First-principles data

HSE06@PBE predicts that InGa3Al2As6 (Pm) has a theoretical band gap of 1.36 eV.
MACE-MPA-0+D3(BJ) (machine-learned potential) gives a neutral In vacancy in AlInO3 (R32) (40-atom cell, from the pure elements) a formation energy of 6.87 eV.
PBEsol predicts that ordered Hf₀.₂₅Zr₀.₂₅Ti₀.₅GeSi (No. 5) has a density of 6.745 g/cm³, a mean distance to the nearest neighbour of 2.625 Å, a lattice constant a of 8.840 Å, a lattice constant b of 8.557 Å, a lattice constant c of 5.001 Å and a β of the conventional cell of 90.06 °.
r2SCAN gives ordered Hf₀.₂₅Zr₀.₇₅Se₂ (No. 21) a volume of 26.8 Å³/atom.
PBE gives the (100) surface of Ni2GeSi (Pmn21) (10.2 Å film) a mean distance to the nearest neighbour of 2.300 Å, a distance between the film's outermost nuclei of 8.616 Å and a shortest distance between two atoms of 2.239 Å.
LDA predicts that a sheet of rhombohedral MoS₂ (3-layer stack) (remark: doubtful) has an ionization energy of 5.26 eV. Measurements on MoS2 (2H monolayer, P63/mmc) find an ionisation energy of 6.02 eV (monolayer, UPS).
PBE predicts that the (010) facet of La₂NiSnO₆ (No. 14) (film 8.7 angstroms in thickness) has an electron affinity of 4.08 eV.
HSE06 predicts that a sheet of ordered Zr₀.₅Ti₀.₅PCl (No. 6) (2-layer stack) has a theoretical smallest direct gap of 1.895 eV.
optB86b-vdW gives the (112̄0) facet of ordered Mg₀.₅Zn₀.₅O (No. 156) (film 4.9 angstroms in thickness) an electron affinity of 3.62 eV.
PET-OMat-S (machine-learned potential) predicts that the (110) facet of NiPdSi (No. 216) (film 7.8 angstroms in thickness) has a surface energy of 1.32 J/m2.
HSE06@PBE predicts that the (010) surface of Cd3Se2S (Cmc21) (7.4 Å film) has a theoretical smallest direct gap of 2.231 eV.
PBE gives Si2CGe (R3m) a lattice constant a of 3.558 Å, a lattice constant c of 17.77 Å, a density of 3.602 g/cm³, a mean distance to the nearest neighbour of 2.059 Å and a shortest distance between two atoms of 1.910 Å.
r2SCAN predicts that MoReS₂Te₂ (No. 44) has a density of states within about 0.4 eV of the Fermi level of 0.386 states/eV per atom.
MACE-MPA-0 (machine-learned potential) predicts that Li2BaMgAsPO8 (P3) has a shear modulus (Hill average) of 50.49 GPa, a Young's modulus (Hill average) of 126.1 GPa, a highest zone-centre vibration of the computed cell of 986.5 cm⁻¹, an energy of mixing from Li2BaMgP2O8 and Li2BaMgAs2O8 in the P-3 structure of 2.761 meV/atom, a Poisson's ratio (Hill average) of 0.249 and a longitudinal speed of sound in a polycrystal of 6.116 km/s.
PBEsol gives the (111) facet of fluorite CaF₂ (film 15.6 angstroms in thickness) an ionization energy of 8.10 eV. In experiments on CaF2 (Fm-3m), the ionisation energy is 11.96 eV (printed as work function, Fermi energy plus half the gap).
PBE+D3(BJ) gives Sn2TeSSe2 (P2/m) a lattice constant a of 6.702 Å, a lattice constant b of 3.869 Å, a lattice constant c of 12.09 Å, a density of 5.879 g/cm³, a mean distance to the nearest neighbour of 2.719 Å and a β of the conventional cell of 90.79 °.